DFT results

[DFT-r2SCAN] LiWS2 (space group P-1): volume = 15.4 Å³ per atom
[DFT-r2SCAN] CoHf₄P (space group Fdd2, no. 43): largest atomic moment = 1.21 μB, magnetisation = 0.00 T, size of the spin polarisation at Fermi level = 0.0 %, lead of parallel spins over the best other order = -91 meV per magnetic atom
[r2SCAN+rVV10] CsTaCl₆ (cesium hexachlorotantalate(V)) (space group F4̄3m, no. 216): formation energy = -1.89 eV per atom; vs measured: CsTaCl6 (phase not stated): formation enthalpy = -1410 kJ/mol, or -1.8267 eV/atom (single crystal, 298 K)
[DFT-r2SCAN] Sr3FeO4Cl (space group P4/nmm): density = 4.73 g/cm³, energy above competing phases = 21 meV/atom, cohesive energy = 5.21 eV/atom
[DFT-HSE06] As₂CsNaO₆ (space group P1, no. 1): calculated band gap = 5.27 eV
[DFT-r2SCAN] thortveitite-type Sc2Ge2O7 (space group C2/m): bulk modulus = 155 GPa
[DFT-r2SCAN] Be₃Fe (space group I4/mmm, no. 139): magnetic moment = 0.00 μB per atom
[DFT-r2SCAN] KPt3Si (space group P4mm): magnetic moment = 0.00 μB per atom
[DFT-r2SCAN] SSiTh (space group I4/mmm, no. 139): magnetic moment = 0.00 μB per atom
[DFT-HSE06] AcS₃Y (space group Cmcm, no. 63): calculated band gap = 1.84 eV
[r2SCAN+U] Ca₂MnMoO₆ (space group R3̄, no. 148): density = 4.69 g/cm³, energy above competing phases = 68 meV/atom
[r2SCAN+rVV10] Br₆Cs₂Th (space group P3̄m1, no. 164): formation energy = -2.09 eV per atom
[DFT-PBE] B₈LaY (space group Cmmm, no. 65): shear modulus = 149 GPa, Young's modulus = 348 GPa
[PBEsol, at 300 K with vibrations] B₅BeGdTa₂ (space group P6₃/mmc, no. 194): volume at 300 K with vibrations by PBEsol = 10.21 Å³ per atom
[DFT-r2SCAN] MnCoGa2 (space group P-3m1): magnetic moment = 0.00 μB per atom; vs measured: MnCoGa2 (Fm-3m): saturation moment per atom = 0.335 μB (5 K, magnetometry)
[DFT-r2SCAN] H₃MnNS (space group P2₁/m, no. 11): largest atomic moment = 3.91 μB, magnetisation = 0.00 T, lead of parallel spins over the best other order = -212 meV per magnetic atom
[DFT-HSE06] BaH₅NaPt (space group Pmmm, no. 47): calculated least direct gap = 1.58 eV, density = 5.09 g/cm³
[HSEsol] As₂Mg₂Sr (space group I4/mmm, no. 139): volume = 23.8 Å³ per atom
[DFT-HSE06] CmBO₃ (space group P2₁/m, no. 11): calculated least direct gap = 5.88 eV, density = 8.36 g/cm³
[r2SCAN+rVV10] Sb₂SrZn (space group P4/nmm, no. 129): bulk modulus = 45 GPa
[DFT-r2SCAN] YbBeSi (space group P63/mmc): density = 6.62 g/cm³, cohesive energy = 4.02 eV/atom, states at Fermi level = 1.44 per eV per atom
[DFT-r2SCAN] AgAs₂CrCs₄ (space group Imm2, no. 44): largest atomic moment = 3.73 μB, magnetisation = 0.00 T, lead of parallel spins over the best other order = -119 meV per magnetic atom
[DFT-r2SCAN] La3TaSb2As3 (space group P63/mcm): formation energy = -1.25 eV per atom
[DFT-r2SCAN] F₆NaPdTl (space group R3, no. 146): formation energy = -1.99 eV per atom